Simulation summary

Compound & Space group & Case & Method & Remark & Result & expt. \\
\hline
RhAlF6 & R-3 & - & HSE06 & - & minimum optical phonon frequency ω$_{min}$ at the Γ point (imaginary modes negative) 143.1 cm-1 & - \\
rhombohedral Zn$_2$TiSnO$_6$ & R3 & - & HSE06 & - & V/N 11 Å^3/atom & - \\
tetragonal TaZnGa$_2$ & P4/mmm & - & PET-OMAD-S (machine-learned potential) & without LO-TO splitting & highest-frequency Γ mode without LO–TO splitting 213 cm-1 & - \\
tetragonal Sc$_3$Au$_2$Zn & P4/mmm & - & HSE06 & - & heat of formation -0.7 eV per atom & - \\
rhombohedral Mn$_2$GaB$_6$ & R$\bar{3}$m & on the lattice of Al2GaB6 & vdW-DF-cx+SOC & - & near-Fermi-level density of states (DOS, window half-width ≈ 0.2 eV) 0.416 states/eV per atom; highest spin magnetic moment among all atomic sites 2.654 Bohr magnetons; magnitude of the largest atomic orbital magnetic moment 0.012 Bohr magnetons & - \\
Cs3AuC4N4 & R3c & - & HSE06 & - & V/N 27 Å^3/atom & - \\
cubic LiYAuIn & F$\bar{4}$3m & - & MACE-MPA-0 (machine-learned potential) & - & compression modulus 81 GPa & - \\
orthorhombic Ba$_3$Hf$_2$ZrO$_9$ & Cmmm & - & GGA-PBEsol & - & V/N 14 Å^3/atom & - \\
cubic Ir$_4$Mg$_3$In$_5$ & P$\bar{4}$3m & - & r2SCAN+rVV10 & - & V/N 20 Å^3/atom & - \\
orthorhombic NbNi$_2$ & Cmcm & - & GGA-PBEsol & - & V/N 13 Å^3/atom & - \\
monoclinic InGaAlN$_3$ & Cm & - & TM & doubtful & harmonic mean of the directional hole effective masses 0.403 m0 & - \\
Hf2VAu & P4/mmm & - & SevenNet-0 (machine-learned potential) & - & second-order elastic constant C$_{44}$ 31.08 GPa; VRH Poisson's ratio 0.394; speed of sound (longitudinal, polycrystalline) 3.752 km/s; transverse elastic wave velocity in the polycrystal 1.568 km/s; Debye temperature (elastic) 198.6 K & - \\
tetragonal Lu$_2$AsO$_2$ & I4/mmm & - & GGA-PBEsol & - & V/N 17 Å^3/atom & - \\
orthorhombic In$_6$PAs$_5$ & C222 & - & GGA-PBEsol & - & Debye temperature (elastic) 244.8 K & - \\
trigonal W$_2$Nb$_4$C$_5$Si & P3m1 & - & GGA-PBEsol & - & minimum optical phonon frequency ω$_{min}$ at the Γ point (imaginary modes negative) 58.50 cm-1; basal-plane ρ$_e$-ph at 300 K 39.71 uOhm cm; phonon contribution to the c-axis resistivity at 300 K 1902 uOhm cm; λ$_{ep}$ 0.848; electron mean free path at 300 K 3.032 nm & - \\
Ba2SiS4 & P21/m & - & GGA-PBEsol & - & average electronic part of the relative permittivity 5.080; n$_∞$ (orientational average) 2.254 & - \\
monoclinic ZrAuGa & C2/m & - & HSE06 & - & near-Fermi-level density of states (DOS, window half-width ≈ 0.2 eV) 0.539 states/eV per atom & - \\
monoclinic Rb$_2$WO$_2$F$_4$ & C2/m & on the lattice of K2WO2F4 & r2SCAN0+SOC & - & theoretical lowest direct band-gap energy E$_{dir}$ 5.297 eV & - \\
tetragonal In$_4$BiSb$_3$ & I4mm & at 1 GPa & GGA-PBEsol & without LO-TO splitting & highest-frequency Γ mode without LO–TO splitting 143 cm-1 & - \\
trigonal BaCaZn$_2$Si$_2$ & P$\bar{3}$m1 & - & PET-OMAD-S (machine-learned potential) & - & second-order elastic constant C$_{44}$ 37.16 GPa; VRH Poisson's ratio 0.203; speed of sound (longitudinal, polycrystalline) 4.769 km/s; transverse elastic wave velocity in the polycrystal 2.911 km/s; Debye temperature (elastic) 336.9 K & - \\
W8AlB3 & P422 & - & HSE06 & - & theoretical bandgap energy 0.0 eV & - \\
trigonal MgCdSSe & P3m1 & at 2 GPa & GGA-PBEsol & without LO-TO splitting & highest-frequency Γ mode without LO–TO splitting 336 cm-1 & - \\
tetragonal La$_4$AgAl & P4/mmm & - & PET-OMat-S (machine-learned potential) & - & V/N 31 Å^3/atom & - \\
rhombohedral Ga$_7$P$_2$As$_4$Sb & R3m & - & GGA-PBEsol & - & second-order elastic constant C$_{44}$ 37.34 GPa; VRH Poisson's ratio 0.252; calculated Vickers hardness (empirical relation) 6.189 GPa; speed of sound (longitudinal, polycrystalline) 4.934 km/s; transverse elastic wave velocity in the polycrystal 2.842 km/s; Debye temperature (elastic) 331.8 K & - \\
ScNiCoIn & F-43m & on the lattice of ScIrCoIn & r²SCAN & - & theoretical bandgap energy 0.0 eV & - \\
AgCu2I4 & P-42m & +1.2% biaxial strain in the (001) plane & r²SCAN & - & minimum optical phonon frequency ω$_{min}$ at the Γ point (imaginary modes negative) 42.89 cm-1 & - \\
tetragonal MgIn$_2$S$_4$ & P$\bar{4}$2m & - & GGA-PBEsol & - & V/N 25 Å^3/atom & MgIn2S4 (Fd-3m): volume 21.80 Å³/atom (diffraction) \\
tetragonal BeZnSi$_2$Bi$_4$ & I$\bar{4}$ & - & r²SCAN & - & minimum optical phonon frequency ω$_{min}$ at the Γ point (imaginary modes negative) 46.52 cm-1 & - \\
Cs2SnGeF2Br4 & Pm & - & PET-MAD-S 1.6+D3(BJ) (machine-learned potential) & - & heat of formation -1.9 eV per atom & - \\
HgMg3TeSe3 & R3m & - & LDA & doubtful & average electronic part of the relative permittivity 6.742; n$_∞$ (orientational average) 2.596 & - \\
rhombohedral MgCd$_3$S$_2$Se$_2$ & R3m & on the lattice of MgPb3S2Se2 & MACE-MPA-0 (machine-learned potential) & without LO-TO splitting & highest-frequency Γ mode without LO–TO splitting 268 cm-1 & - \\
RbLiGeF6 & P312 & +3.6% shear strain between [0001] and [1-100] & TASK & - & theoretical lowest direct band-gap energy E$_{dir}$ 9.378 eV & - \\